Simulation summary

GdNiAl3 (I4mm); MACE-MPA-0 (machine-learned potential); atomic volume 18.2 Å³/atom
rhombohedral barium metatitanate; r2SCAN meta-GGA; atomic volume 13.0 Å³/atom; vs measured: volume = 12.84 Å³/atom (diffraction)
Au₇Cu₃ (C2, no. 5), ε_biax = -1.5% in the (100) plane; DFT (PBE); atomic volume 16.6 Å³/atom
thallium lead triiodide (Pm3̄m, no. 221); MS2; atomic volume 48.5 Å³/atom; vs measured: TlPbI3 (Cmcm): volume = 40.81 Å³/atom (diffraction)
Ga3PSb2 (P3m1), +3% uniaxial strain along [11-20]; DFT (PBEsol); atomic volume 26.0 Å³/atom
cubic monostrontium ruthenate (Pm3̄m, no. 221); DFT (PBEsol); atomic volume 12.0 Å³/atom; vs measured: SrRuO3 (Pnma): volume = 12.08 Å³/atom (diffraction)
CoGe₂Ni (Pmn2₁, no. 31); PET-OMAD-S (machine-learned potential); atomic volume 12.9 Å³/atom
palladium(II) selenate (C2/c, no. 15); DFT (PBEsol); atomic volume 15.8 Å³/atom
ordered In₀.₇₅Ga₀.₂₅As (P4̄3m, no. 215), uniaxially strained by +0.8% along [111]; PBE+D3; atomic volume 27.5 Å³/atom
MoS₂Se₆W₃ (P3m1, no. 156), uniaxially strained by +1.2% along [112̄0]; PET-OMat-S+D3(BJ) (machine-learned potential); atomic volume 19.4 Å³/atom
Cs₂Ge₂Ni₂O₇ (P3̄1m, no. 162); PBE+U; atomic volume 13.9 Å³/atom
Au4InBi (R3), -4.5% biaxial strain in the (0001) plane; PET-OMat-S+D3(BJ) (machine-learned potential); atomic volume 19.8 Å³/atom
W3GeSi5 (Fmm2), at 12 GPa; r2SCAN meta-GGA; atomic volume 13.1 Å³/atom
Al₄F₃N₃ (C2, no. 5), ε_biax = -1% in the (001) plane; PET-OMAD-S+D3(BJ) (machine-learned potential); atomic volume 9.4 Å³/atom
N₈Si₃Zr₃ (R3, no. 146), uniaxially strained by -1% along [0001]; DFT (PBE); atomic volume 12.0 Å³/atom
AuGaSeTe (P4/mmm, no. 123); MACE-MPA-0 (machine-learned potential); atomic volume 23.6 Å³/atom
corundum-type Mg4Ta2O9 (P-3c1), +2.4% biaxial strain in the (11-20) plane; MACE-MPA-0 (machine-learned potential); atomic volume 11.5 Å³/atom; vs measured: unstrained Mg4Ta2O9 (P-3c1): volume = 10.82 Å³/atom (diffraction)
tungsten monocarbide (P6₃mc, no. 186), ε_biax = +2.4% in the (0001) plane; DFT (PBE); atomic volume 12.5 Å³/atom; vs measured: unstrained WC (P-6m2): volume = 10.32 Å³/atom (diffraction)
YPtBi (F-43m), -1% uniaxial strain along [111]; DFT (PBE); atomic volume 25.5 Å³/atom
AgCu (P4/mmm, no. 123), uniaxially strained by +1.5% along [001]; r2SCAN meta-GGA; atomic volume 14.5 Å³/atom
HfZrO4 (I41/a); DFT (PBE); atomic volume 11.4 Å³/atom
BiNbO₆Sr₂ (I4/m, no. 87); r2SCAN meta-GGA; atomic volume 14.8 Å³/atom
TiCoZn2 (Fm-3m); DFT (PBE); atomic volume 13.4 Å³/atom
MgZnO2 (P3m1), +1% biaxial strain in the (0001) plane; PET-OMAD-S (machine-learned potential); atomic volume 11.9 Å³/atom